Simulation summary

When unstrained LaCo5 (P6/mmm) is measured, the ordered moment is 1.6 μB (for Co, 293 K, time-of-flight neutron powder diffraction).
Q: What does DFT (PBEsol) give for CaCu5-type LaCo5 (space group P6/mmm, No. 191) (-0.5% strain applied along the [1-100] axis)?
A: The DOS near E_F (about ±0.2 eV) is 1.566 states/eV per atom, the electron spin polarization in an energy window around E_F is -79.30 %, the largest local spin magnetic moment μ_spin is 1.484 μ_B, the strain energy is 0.093 meV/atom and the uniaxial stress (tension positive) is -0.475 GPa.

Task: estimate the DFT-LDA result for Hg3Te2S (space group I4/mmm, No. 139) (external pressure of 3 GPa).
Answer: DOS near E_F (about ±0.2 eV) 0.486 states/eV per atom

Q: What does WC give for HfMoCN (space group P3m1, No. 156) ((0001) biaxial strain, ε = +3%)?
A: The DOS near E_F (about ±0.2 eV) is 0.495 states/eV per atom, the mean carrier speed at the Fermi energy is 3.798 10⁵ m/s, the strain energy is 36.28 meV/atom and the average of the two in-plane principal stresses (tension taken as positive) is 16.04 GPa.

Task: estimate the DFT (PBEsol) result for multilayer Ti3C2 MXene.
Answer: DOS near E_F (about ±0.2 eV) 0.349 states/eV per atom

Q: What does DFT (PBEsol) give for TiNb2TaSi4 (space group Pmm2, No. 25) (+2% strain applied along the [100] axis)?
A: The DOS near E_F (about ±0.2 eV) is 0.480 states/eV per atom, the strain energy is 0.808 meV/atom and the uniaxial stress (tension positive) is 0.046 GPa.

Task: estimate the PW91 result for FeMnPdNi (space group Pmmm, No. 47).
Answer: DOS near E_F (about ±0.2 eV) 0.961 states/eV per atom, mean carrier speed at the Fermi energy 3.257 10⁵ m/s, electron spin polarization in an energy window around E_F -63.07 % and largest local spin magnetic moment μ_spin 3.546 μ_B

Q: What does r2SCAN meta-GGA give for VHf3N4 (space group R-3m, No. 166) (external pressure of 1.5 GPa)?
A: The DOS near E_F (about ±0.2 eV) is 0.432 states/eV per atom.

Task: estimate the DFT (PBEsol) result for SnCdSeTe (space group Pm) (on the lattice of SnGeSeTe) (remark: doubtful).
Answer: DOS near E_F (about ±0.2 eV) 0.222 states/eV per atom and mean carrier speed at the Fermi energy 6.253 10⁵ m/s

Task: estimate the DFT (PBE) result for purple plague (AuAl2) (space group Fm-3m, No. 225).
Answer: DOS near E_F (about ±0.2 eV) 0.304 states/eV per atom and mean carrier speed at the Fermi energy 10.89 10⁵ m/s

Q: What does DFT (PBEsol) give for FeCo2PtNi4 (space group P-4m2, No. 115)?
A: The DOS near E_F (about ±0.2 eV) is 1.061 states/eV per atom, the electron spin polarization in an energy window around E_F is -61.80 % and the largest local spin magnetic moment μ_spin is 2.669 μ_B.

Q: What does WC give for CsCl-type LiAg?
A: The DOS near E_F (about ±0.2 eV) is 0.290 states/eV per atom.

Q: What does DFT (PBEsol) give for PtNi5Si3 (space group Amm2, No. 38)?
A: The DOS near E_F (about ±0.2 eV) is 0.264 states/eV per atom.

Task: estimate the r2SCAN meta-GGA result for a sheet of PbSnGeTe4.
Answer: DOS near E_F (about ±0.2 eV) 0.486 states/eV per atom

Task: estimate the DFT (PBE) result for bcc indium.
Answer: DOS near E_F (about ±0.2 eV) 0.484 states/eV per atom and mean carrier speed at the Fermi energy 14.20 10⁵ m/s

Q: What does r2SCAN+rVV10 give for CdPbPCl (space group P3m1, No. 156)?
A: The DOS near E_F (about ±0.2 eV) is 0.238 states/eV per atom.

Task: estimate the LAK result for Heusler MnRh2Ge (space group Fm-3m, No. 225).
Answer: DOS near E_F (about ±0.2 eV) 0.261 states/eV per atom, mean carrier speed at the Fermi energy 6.455 10⁵ m/s, electron spin polarization in an energy window around E_F 85.72 % and largest local spin magnetic moment μ_spin 3.929 μ_B

Task: estimate the r2SCAN meta-GGA result for TaTiRu2Rh2Co2 (space group Pmmm, No. 47) ((001) biaxial strain, ε = +2.4%).
Answer: DOS near E_F (about ±0.2 eV) 0.958 states/eV per atom

Task: estimate the DFT (PBE) result for BaNi2As2 (space group C2/m) (-1% biaxial strain in the (001) plane).
Answer: DOS near E_F (about ±0.2 eV) 0.729 states/eV per atom, strain energy 1.621 meV/atom and average of the two in-plane principal stresses (tension taken as positive) -1.248 GPa

Task: estimate the DFT (PBE) result for ordered YRe2Si0.5Ge0.5C (space group Amm2, No. 38).
Answer: DOS near E_F (about ±0.2 eV) 0.498 states/eV per atom

Q: What does DFT (PBEsol) give for aluminum (Al) (space group Fm-3m, No. 225)?
A: The DOS near E_F (about ±0.2 eV) is 0.404 states/eV per atom and the mean carrier speed at the Fermi energy is 14.16 10⁵ m/s.

Task: estimate the r2SCAN meta-GGA result for ordered Ta0.25Nb0.75P (space group C2/m, No. 12).
Answer: DOS near E_F (about ±0.2 eV) 0.694 states/eV per atom

Task: estimate the DFT (PBE) result for B2 MgAg (space group Pm-3m) (+0.75% biaxial strain in the (111) plane).
Answer: DOS near E_F (about ±0.2 eV) 0.288 states/eV per atom and mean carrier speed at the Fermi energy 12.83 10⁵ m/s

Task: estimate the PBEsol+SOC result for C11b molybdenum disilicide (+1.6% strain applied along the [110] axis).
Answer: DOS near E_F (about ±0.2 eV) 0.087 states/eV per atom

Q: What does r2SCAN meta-GGA give for Fe4CoNi (space group Pm)?
A: The DOS near E_F (about ±0.2 eV) is 0.597 states/eV per atom, the electron spin polarization in an energy window around E_F is -57.55 % and the largest local spin magnetic moment μ_spin is 2.773 μ_B.